First-principles data

Crystal	Space group	Case	measured	Method	Result
Ag2SiSe3	Cmc21	vanadium on the Si site	-	the study of a defect (r2SCAN+rVV10, against HSE06's band edges)	mid-gap defect formation energy in the most favourable chemical-potential limit 0.37 eV
Ca2BaO3	P-3m1	-	-	r2SCAN0	calculated direct gap Eg^dir 5.09 eV; density 4.63 g/cc; energy relative to competing phases 90 meV per atom
Sc5SbTe4	I4/m	-	-	r2SCAN+rVV10	formation enthalpy -1.3 eV atom⁻¹
ThAuN	P4/nmm	-	-	r2SCAN	shear modulus μ 21 GPa; modulus of elasticity 59 GPa
ZnTiN2	Pna21	-	-	r2SCAN+rVV10	density 4.94 g/cc; energy relative to competing phases -40 meV per atom; E_coh 5.15 eV atom⁻¹
monoclinic SmPO4	-	-	bulk modulus 127 GPa (polycrystal)	r2SCAN	bulk modulus B0 132 GPa
Zr2PtAl3	R-3m	(01-15) surface	-	r2SCAN	electron work function 4.0 eV
In7LaSe20	Cm	-	-	r2SCAN+rVV10	formation enthalpy -0.5 eV atom⁻¹